Compound  Space group  Case  observed  Theory  Remark  Volume [Å3/atom]
RuPtPdSi3  P4mm  -  -  MACE-MPA-0 (machine-learned potential)  doubtful: it relaxed to a cell whose proportions differ from the given one's by over 8%  13.9
C34H26  P-1  under an applied pressure of 1 GPa  C34H26 (P-1) at ambient pressure: volume = 10.18 Å³/atom (293 K, diffraction)  rVV10  -  8.8
Pr2Zr2O5S2  I4/mmm  at 7.5 GPa  -  PET-OMat-S+D3(BJ) (machine-learned potential)  -  16.7
Au-Ag compound AuAg4  I4/m  -  -  BEEF-vdW  -  18.6
Zr-Ga compound Zr3Ga2  P4/mbm  -  volume = 19.94 Å³/atom (diffraction)  r2SCAN  -  19.9
ZnS  P63mc  +1.5% uniaxial strain along [1-100]  unstrained ZnS (16-layer polytype, P63mc): volume = 19.78 Å³/atom (diffraction)  Stillinger-Weber (force field)  -  19.8
Ga6Al2Se5S3  P3m1  -  -  rev-vdW-DF2  -  23.7
Rb3TaSeTe3  Cm  53% unlike-species pairs, Cm ordering  -  r2SCAN  -  42.3